| compound | symmetry | system | theory | remark | result | observed |
|---|---|---|---|---|---|---|
| SrSnH6 | R-3 | - | hybrid DFT (HSE06) | - | median optical transition energy E_med 6.797 eV | - |
| cinnabar-type HgSe | P3221 | Na substituting for Hg, 1 in 12 | DFT (r2SCAN) | - | substitutional energy -0.6 eV | - |
| MoIr2Co | I4/mmm | (100) surface plane, 3.8 Å film | vdW-DF-cx | - | density of states within about 0.2 eV of the Fermi energy 1.618 states/eV per atom; maximum spin magnetic moment on a single atom 1.534 Bohr magnetons | - |
| lithium chloride (LiCl) | P42/mnm | (101) surface plane, 10.1 Å film | SCAN+rVV10 | - | E_vac − E_CBM 1.4 eV | - |
| hafnium(IV) nitride (Hf3N4) | C2/m | (001) surface plane, 16.2 Å film | r2SCAN+rVV10 | - | ionization potential 5.4 eV | - |
| ScAgGe | P-6m2 | - | hybrid DFT (HSE06) | - | density of states within about 0.4 eV of the Fermi energy 0.222 states/eV per atom | - |
| RuRh7 | Fm-3m | neutral O interstitial, 32-atom cell, Rh-rich | MACE-MPA-0 (machine-learned potential) | - | formation enthalpy 1.3 eV | - |
| La2AuGe | P4/mmm | (110) surface plane, 10.3 Å film | DFT (PBEsol) | - | workfunction 3.3 eV | - |
| Pt5AlSn | P4/mmm | neutral Al vacancy defect, 28-atom cell, from the pure elements | DFT-LDA | doubtful: it includes the strain energy of another functional's geometry | formation enthalpy 5.0 eV | - |
| PtTe5 | P2/m | (100) surface plane, 5.1 Å film | rVV10 | - | workfunction 5.0 eV | - |
| La2Pd4InAl | P-3m1 | (10-10) surface plane, 7.8 Å film | DFT (PBEsol) | - | surface energy 1.5 J m⁻² | - |
| YPdAs | P31m | neutral As vacancy defect (next to 3 Pd and 6 Y), 27-atom cell, from the pure elements | DFT (PBEsol) | - | formation enthalpy 4.1 eV | - |
| Zr2Ni2Sn | P42/mnm | (100) surface, 3.5 Å film | HSEsol | doubtful: it includes the strain energy of another functional's geometry | surface energy 2.2 J m⁻² | - |
| SrMg2Ti2O7 | Imm2 | - | vdW-DF2 | - | calculated widest DOS gap near the Fermi level EF 2.194 eV; calculated HOMO-LUMO gap 2.194 eV | - |
| Ti3HfCN3 | Amm2 | neutral C vacancy defect, 32-atom cell, from the pure elements | r2SCAN+SOC | doubtful: it includes the strain energy of another functional's geometry | formation enthalpy 1.9 eV | - |
| La2Ru2Al | Immm | neutral La antisite on the Al site, 35-atom cell, from the pure elements | DFT (PBEsol) | - | formation enthalpy 1.0 eV | - |
| Ni4PdAg3 | Fmmm | - | EAM (force field) | - | V/N 14 Å^3/atom | - |
| Al6AsSb5 | Cm | neutral Sb vacancy defect (site 3 of 5), 48-atom cell | DFT (r2SCAN) | - | mean outward relaxation of the nearest neighbours around the defect -0.350 Å; displacement d_max of the most displaced host atom 0.740 Å | - |
| PdAg3 | P63/mmc | - | hybrid DFT (HSE06) | doubtful: it includes the strain energy of another functional's geometry | formation energy -0.1 eV/atom | - |
| manganese monoboride (MnB) | Cmcm | Cr-for-Mn substitution, 1 in 12 | DFT (r2SCAN) | - | cell length a 2.970 Å; unit cell dimension b 7.660 Å; unit-cell parameter c 2.944 Å; average of the 7 shortest interatomic distances from the doping site 2.174 Å; volumetric strain based on volume per atom 0.400 % | - |
| Nb2V3Mo2 | R-3m | (10-11) surface plane, 3.7 Å film | DFT (PBEsol) | - | workfunction 3.9 eV | - |
| SrAuSbSe3 | P21/m | - | PET-OMAD-S (machine-learned potential) | without LO-TO splitting | highest-frequency Γ mode without LO–TO splitting 197 cm-1 | - |
| CaPdMnGe2 | I-4m2 | (100) surface, 6.2 Å film | DFT (r2SCAN) | - | surface energy 1.2 J m⁻² | - |
| Mg3Si2 | P4/mbm | - | LAK | doubtful: it includes the strain energy of another functional's geometry | formation energy 0.0 eV/atom | - |
| Cu3NiSe4 | P-43m | - | revTPSS | doubtful: it includes the strain energy of another functional's geometry | formation energy 0.0 eV/atom | - |
| Ag5In | R3m | Sn-for-In substitution, 1 in 4 | HSE12s | doubtful | density of states within about 0.4 eV of the Fermi energy 0.230 states/eV per atom | - |
| Cs5CuSb2 | R-3m | (11-20) surface plane, 15.9 Å film | HSE03 | - | E_vac − E_CBM 1.6 eV | - |
| Mg6YTi | P4/mmm | neutral Ti vacancy defect, 32-atom cell, from the pure elements | DFT (PBEsol) | - | formation enthalpy 0.4 eV | - |
| Ti2PdCu2Zn2 | R-3m | - | DFT (PBEsol) | - | net magnetization 0.1 μB per atom | - |
| Mg2Pb2S3Se | Pm | Cl-for-S substitution (site 3 of 3), 1 in 12 | r2SCAN+rVV10 | - | substitutional energy 0.3 eV | - |
| Au7Ag2 | P-31m | - | DFT (r2SCAN) | - | density of states within about 0.2 eV of the Fermi energy 0.250 states/eV per atom | - |
| MoNi4 | I4/m | (101) surface, 11.9 Å film | HISS+SOC | - | calculated band-gap energy 0.0 eV | bulk MoNi4 (I4/m): band gap 0 eV (metallic, no gap) |